Simulation summary

* Zn5SSe4 (space group R3m), +0.5% biaxial strain in the (0001) plane: WC V/N 22 Å³/atom
* Mg4Se3S (space group Pm-3m, No. 221): PBE V/N 20 Å³/atom
* Ge3C2 (space group Imm2, No. 44): GFN1-xTB (tight binding) V/N 15 Å³/atom
* BaAg2ZrTe4 (space group Cmm2, No. 35): SevenNet-l3i5 (machine-learned potential) V/N 36 Å³/atom
* InAlN2 (space group P3m1, No. 156), ε_biax = +1% in the (0001) plane: PBE+D3 V/N 13 Å³/atom
* K2GaBO4 (space group F-43m, No. 216): PET-MAD-S 1.6 (machine-learned potential) V/N 13 Å³/atom
* CdMnTe2 (space group Cmmm, No. 65), ε_biax = +2% in the (100) plane: PBE V/N 27 Å³/atom
* Mg3SiSe (space group P3m1, No. 156): PBEsol V/N 21 Å³/atom
* HfMo2 (space group Fd-3m): PBE V/N 18 Å³/atom [experimental value: volume = 17.90 Å³/atom (diffraction)]
* AuZr2 (space group I4/mmm): PET-OMat-S (machine-learned potential) V/N 21 Å³/atom [experimental value: volume = 20.52 Å³/atom (diffraction)]
* Pb2CuCdO4 (space group P4/mmm, No. 123), under an applied pressure of 3 GPa: MACE-MPA-0 (machine-learned potential) V/N 16 Å³/atom
* TiMoGe2 (space group P-6m2), +0.8% biaxial strain in the (0001) plane: PBE V/N 16 Å³/atom